[PBE0] Hg3ZnSeSTe2 (Amm2): atomic volume = 29.6 Å³/atom
[r²SCAN+D4] orthorhombic Ag3PS4 (#31), (100) biaxial strain, ε = +1%: atomic volume = 21.2 Å³/atom; vs experiment: unstrained Ag3PS4 (Pmn21): volume 21.32 Å³/atom (diffraction)
[DFT (r2SCAN)] rhombohedral Y2In2GaN5 (#166): atomic volume = 12.7 Å³/atom
[hybrid DFT (HSE06)] MoAu2Cu (P4/mmm): atomic volume = 15.3 Å³/atom
[optB88-vdW] orthorhombic P2S3 (#62): atomic volume = 20.8 Å³/atom
[DFT (r2SCAN)] monoclinic AgBO2 (#12): atomic volume = 12.3 Å³/atom
[DFT (LDA)] BaAuAl2Ge (I4mm): atomic volume = 21.3 Å³/atom
[hybrid DFT (HSE06)] Sn4SSe3 (R-3m), -1.2% uniaxial strain along [1-100]: atomic volume = 26.3 Å³/atom
[hybrid DFT (HSE06)] NiAs-type BaO (#194), ε_[1-100] = +1.2%, uniaxial: atomic volume = 20.5 Å³/atom
[r²SCAN+SOC] cubic ZrCuPdAl (#216): atomic volume = 15.8 Å³/atom
[DFT (r2SCAN)] trigonal ordered Sn0.25Ge1.75C (#156): atomic volume = 16.0 Å³/atom
[DFT (r2SCAN)] CaHOI (P63mc), at 1.5 GPa: atomic volume = 19.2 Å³/atom
[PET-OMat-S (machine-learned potential)] cubic NiCuTe (#216), (001) biaxial strain, ε = -2%: atomic volume = 16.8 Å³/atom
[DFT (r2SCAN)] tetragonal Ti3CuRh2 (#123): atomic volume = 14.6 Å³/atom
[BEEF-vdW] orthorhombic Sc3Ir3Rh3AlGa2 (#44): atomic volume = 15.3 Å³/atom
[SCAN] tetragonal MgScNO (#123), ε_[001] = -1.2%, uniaxial: atomic volume = 10.5 Å³/atom
[PET-OMAD-S (machine-learned potential)] monoclinic Pb6SSe3Te2 (#12): atomic volume = 29.6 Å³/atom
[DFT (LDA)] tetragonal RbIn4I5 (#87): atomic volume = 39.4 Å³/atom
[HSEsol] RuN2 (Pnnm): atomic volume = 8.6 Å³/atom
[optB88-vdW] Mg2HfO4 (C2/m): atomic volume = 12.8 Å³/atom
[PET-OMat-S (machine-learned potential)] trigonal SrPtWO6 (#149): atomic volume = 14.7 Å³/atom
[PET-OMat-S (machine-learned potential)] AgGaTe2 (I-42d), -1.5% biaxial strain in the (110) plane: atomic volume = 31.2 Å³/atom; vs experiment: unstrained AgGaTe2 (I-42d): volume 29.51 Å³/atom (diffraction)
[DFT (LDA)] monoclinic PdTe5 (#10): atomic volume = 27.2 Å³/atom
[PBEsol+D3] inverse perovskite Sr3SnO, ε_[001] = +0.8%, uniaxial: atomic volume = 26.1 Å³/atom